HfZrSi₂O₈ in No. 119, biaxial ε_∥ = +1.5%, (001) plane; SCAN; calculated minimum vertical band gap 5.536 eV
fcc elemental tantalum; PBE; density of states within about 0.2 eV of the Fermi energy 1.172 states/eV per atom; mean carrier speed at the Fermi energy 5.830 10⁵ m/s
PdCoO₂ delafossite, under uniaxial strain of +2.4% in the [112̄0] direction; PBEsol; calculated band gap 0.0 eV; vs experiment: unstrained PdCoO2 (delafossite, R-3m): band gap = 0 eV (metallic, no gap)
ZnSiN₂ (zinc silicon nitride) in No. 160; PET-OMat-S (machine-learned potential); E_f -0.5 eV per atom
Ge₃Si₇ in No. 8, under uniaxial strain of -0.8% in the [010] direction; PBE; volume per atom 21 Å³ per atom
SnPd₄Te₅Se₅ in No. 156, under uniaxial strain of -0.75% in the [11̄00] direction; LDA; density of states within about 0.4 eV of the Fermi energy 0.490 states/eV per atom
MoB in I41/amd; AM05 (remark: doubtful: the average over energy may be far from the value at the Fermi level itself, and can even change the other way); density of states within about 0.2 eV of the Fermi energy 0.322 states/eV per atom
ScGe2NbO6 in Amm2; PBEsol; volume per atom 13 Å³ per atom
InScO3 in P3m1; LDA; volume per atom 11 Å³ per atom
SnSi₆C₇ in No. 160, sheared by +6.75% between the [0001] and [11̄00] axes; PBE; strain energy 21.64 meV/atom; stress in shear 9.120 GPa
Ge₃As₄ in No. 176; r²SCAN; volume per atom 27 Å³ per atom
RbInZr₂O₆ in No. 121; MACE-MPA-0+D3(BJ) (machine-learned potential); volume per atom 14 Å³ per atom